First-principles data

compound	space group	system	method	remark	result	experiment
FeGaMn	Pnma	double counting: fixed, kelvin: 600	r2SCAN+DMFT at 600 K with a fixed double counting, paramagnetic	-	DMFT gap in the paramagnetic phase 0.0 eV; maximum persistent local magnetic moment along one axis in the paramagnetic state (DMFT) 2.92 μ_B; highest DMFT-calculated instantaneous local moment along the quantization axis 3.26 μ_B	-
Ag40Au15Mo	P1	-	DFT-r2SCAN	-	calculated density 12.55 g/cm^3; formation energy with respect to competing phases 54 meV atom⁻¹; cohesive energy (E_coh) 3.07 eV/atom; electronic density of states at the Fermi level N(EF) 0.27 per eV per atom	-
MoN4Sc3	I-43m	-	HSEsol	-	formation energy from the elements -1.84 eV/atom	-
Ga2InNi3	P6/mmm	-	DFT-r2SCAN	-	formation energy from the elements -0.34 eV/atom	-
B4HfNb	Immm	-	DFT-r2SCAN	-	bulk modulus K 275 GPa	-
CaO6Y4 (130) surface	Cmcm	-	DFT-r2SCAN	-	Ead (intact CH4, r2SCAN) -0.20 eV	-
Co5Fe4	I4/mmm	-	DFT-PBEsol	-	formation energy from the elements 0.03 eV/atom	-
Al2GeTe	Pmc21	-	DFT-HSE06	-	calculated Eg^dir 1.73 eV	-
Ti2NbMo2	R-3m	-	DFT-r2SCAN	the magnetic order is undecided	net magnetization 0.06 μB/atom	-
Co3GaMn2 (001) surface	Cmmm	-	DFT-r2SCAN	-	surface energy γ 2.04 J/m^2	-
K2UO4	I4/mmm	-	DFT-HSE06	-	cell volume per atom 17.8 Å3/atom	volume = 17.62 Å³/atom (diffraction)
Zr4GaN2	Cmcm	-	r2SCAN+rVV10	-	shear elastic modulus 102 GPa; Young's modulus (Y) 258 GPa	-